{"formula": "CdHOF", "sg": "Pmn2_1", "xc": "r2SCAN+D3(BJ)", "energy of formation [eV per atom]": -1.70}
{"formula": "intermetallic TiIrRhPt", "sg": "Pmmm", "case": "[100] axis strained uniaxially by -3%", "xc": "r2SCAN", "density of states within about 0.2 eV of the Fermi level [states/eV per atom]": 0.432, "mean Fermi velocity [10⁵ m/s]": 5.816, "energy relative to the unstrained cell [meV/atom]": 12.64, "uniaxial stress, positive in tension [GPa]": -9.397}
{"formula": "strontium magnesium arsenide SrMg2As2", "sg": "C2/m", "xc": "PBEsol", "elastic Debye temperature [K]": 351.7}
{"formula": "ordered Sr0.5Ca0.5S", "sg": "P4/mmm", "case": "biaxially strained by +1.5% in the (001) plane", "xc": "HSE06", "calculated band gap [eV]": 3.44}
{"formula": "ordered GeS0.2Se0.4Te0.4", "sg": "R3m", "xc": "HSE06", "energy of formation [eV per atom]": -0.08}
{"formula": "CaNbNO2", "sg": "P4mm", "xc": "PBEsol", "elastic constant C13 [GPa]": 86.75, "elastic constant C33 [GPa]": 86.54, "elastic constant C44 [GPa]": 38.84, "Poisson's ratio (Hill average)": 0.304, "longitudinal speed of sound in a polycrystal [km/s]": 6.072, "transverse speed of sound in a polycrystal [km/s]": 3.223}
{"formula": "cesium aluminum hydride CsAlH2", "sg": "Cmcm", "xc": "PET-OMat-S (machine-learned potential)", "bulk modulus [GPa]": 15}
{"formula": "ordered Mg0.8Hg0.2Se0.4Te0.6", "sg": "Imm2", "xc": "r2SCAN", "volume [Å³ per atom]": 30.9}
{"formula": "Cu2HgSnSTe2Se", "sg": "Cm", "xc": "PBEsol+D3", "density of states within about 0.2 eV of the Fermi level [states/eV per atom]": 0.108}
{"formula": "yttrium lutetium oxide YLuO3", "sg": "R32", "case": "same cell size and shape as YScO3", "xc": "DD-RSH-CAM", "calculated smallest direct gap [eV]": 7.808}
{"formula": "RbTaSI3Cl", "sg": "P1", "xc": "PBEsol", "elastic Debye temperature [K]": 113.2}
{"formula": "lanthanum yttrium copper sulfide LaYCu2S4", "sg": "P-3m1", "case": "biaxially strained by +1.5% in the (11-20) plane", "xc": "PBEsol", "remark": "without LO-TO splitting", "top optical phonon [cm⁻¹]": 426}
{"formula": "Ba2HfS2Se2", "sg": "I4/mmm", "case": "+2.4% biaxial strain parallel to (001), zero out-of-plane strain", "xc": "SG4", "remark": "without LO-TO splitting", "top optical phonon [cm⁻¹]": 309}
{"formula": "ZrCr2SiC4", "sg": "P3m1", "xc": "r2SCAN", "calculated band gap [eV]": 0.00}
{"formula": "Cu3AsS4", "sg": "P-43m", "case": "[110] axis strained uniaxially by +2%", "xc": "HSE06", "energy relative to the unstrained cell [meV/atom]": 1.998, "uniaxial stress, positive in tension [GPa]": 1.750}
{"formula": "La4N2S3", "sg": "C2/c", "case": "+3% uniaxial strain along [010]", "xc": "r2SCAN", "volume [Å³ per atom]": 24.0}
{"formula": "CaPbWO6", "sg": "P312", "case": "on the lattice of SrPbWO6", "xc": "PBEsol", "mean electronic relative permittivity": 5.447, "long-wavelength refractive index (mean over directions)": 2.334}
{"formula": "Au4SnPbSb4", "sg": "C2/m", "xc": "PBEsol", "energy of formation [eV per atom]": -0.05}
{"formula": "AuPd", "sg": "P-6m2", "xc": "r2SCAN", "resistivity times mean free path, ρλ (in the basal plane) [10⁻¹⁶ Ω m²]": 7.678, "resistivity times mean free path, ρλ (along c) [10⁻¹⁶ Ω m²]": 17.82}
{"formula": "BeZn4SeTe4", "sg": "Imm2", "case": "biaxially strained by +0.75% in the (001) plane", "xc": "WC", "calculated band gap [eV]": 1.27}
{"formula": "tantalum oxide Ta6O", "sg": "C2/m", "case": "P = 15 GPa", "xc": "PBEsol", "density of states within about 0.2 eV of the Fermi level [states/eV per atom]": 0.498}
{"formula": "cadmium manganese telluride CdMnTe2", "sg": "Pmm2", "xc": "r2SCAN+rVV10", "remark": "not the ground state", "volume [Å³ per atom]": 33.1}
{"formula": "ZrTeHCl", "sg": "R3m", "xc": "RPA@r2SCAN", "energy of formation [eV per atom]": -1.20}
{"formula": "intermetallic Ni2AgCuIn2", "sg": "P3m1", "case": "biaxially strained by -3% in the (11-20) plane", "xc": "AM05", "calculated band gap [eV]": 0.00}
{"formula": "GeSiN2O", "sg": "Cm", "xc": "r2SCAN", "shortest distance from N to its first shell of neighbours [Å]": 1.733, "longest distance from N to its first shell of neighbours [Å]": 1.841}
{"formula": "LuTeF", "sg": "R-3m", "xc": "AM05", "remark": "doubtful: it includes the strain energy of another functional's geometry", "energy of formation [eV per atom]": -2.37}
{"formula": "cesium lithium rhodium chloride Cs2LiRhCl6", "sg": "P-3m1", "xc": "r2SCAN+D3(BJ)+SOC", "energy of formation [eV per atom]": -1.81}
{"formula": "C", "sg": "R-3m", "case": "strained +1.2% in shear between [1-100] and [0001]", "experiment": "unstrained C (diamond, Fd-3m): highest zone-centre phonon = 1332 cm⁻¹ (single crystal, Raman)", "xc": "vdW-DF3-opt1", "remark": "doubtful: the k-mesh, or the interpolation on it, may be too coarse; without LO-TO splitting", "top optical phonon [cm⁻¹]": 1585}
{"formula": "Sb2Se3", "sg": "P2_1/m", "experiment": "Sb2Se3 (Pnma): bulk modulus = 30 GPa (powder, pressure-volume equation of state)", "xc": "PET-OMAD-S (machine-learned potential)", "bulk modulus [GPa]": 27}
{"formula": "Ga5BP6", "sg": "Pmm2", "xc": "PBEsol", "remark": "without LO-TO splitting", "top optical phonon [cm⁻¹]": 666}
{"formula": "platinum palladium silicide Pt2PdSi", "sg": "Fmmm", "xc": "PBEsol", "density of states within about 0.2 eV of the Fermi level [states/eV per atom]": 0.247}
{"formula": "intermetallic Pd2Ag3", "sg": "C2/m", "xc": "MACE-MPA-0 (machine-learned potential)", "bulk modulus [GPa]": 109}